First-principles data

Formula  Symmetry  Case  Theory  Remark  Result  expt.
4H-carborundum  -  initialized in the P63mc phase  DFT-LDA  -  volume 10.3 Å³ per atom  SiC (R3m): volume 10.36 Å³/atom (diffraction)
VFeO₂F₄  No. 144  -  PBE+U  -  E_form -2.46 eV/atom  -
HfPbO₂S  No. 123  -  GGA-PBE  -  calculated minimum vertical band gap 1.563 eV  -
In₂LaN₃  No. 164  P3̄m1-type order, 17% pairs of dissimilar atoms  PBE+D4  -  calculated band gap Eg 0.15 eV  -
PdTiGe  No. 189  -  AM05  -  DOS within ~0.2 eV of EF 0.483 states/eV per atom  -
BiPtLu  No. 215  -  GGA-PBEsol  -  E_form -0.73 eV/atom  -
ReMoW₂S₈  No. 187  -  PBE+D3(BJ)  -  DOS within ~0.4 eV of EF 0.253 states/eV per atom  -
Ni₃RuLi₃O₈  No. 166  -  GGA-PBE  -  DOS within ~0.4 eV of EF 0.562 states/eV per atom; spin polarization near the Fermi level 28.01 %; highest spin moment of any atom 0.876 μ_B  -
FeB-type YNi  Pnma  +2.25% biaxial strain in the (100) plane  GGA-PBE  -  DOS within ~0.2 eV of EF 0.761 states/eV per atom  -
HgB₂TiO₆  No. 148  -0.75% (0001) biaxial strain  SCAN  -  calculated band gap Eg 2.55 eV  -
H₄FeNiO₄  No. 10  -  r2SCAN+rVV10  doubtful  electron effective mass m* 1.93 m_e  -
Cu₂Ge₂Se₃Te  No. 6  -  DFT-LDA  -  DOS within ~0.2 eV of EF 0.440 states/eV per atom  -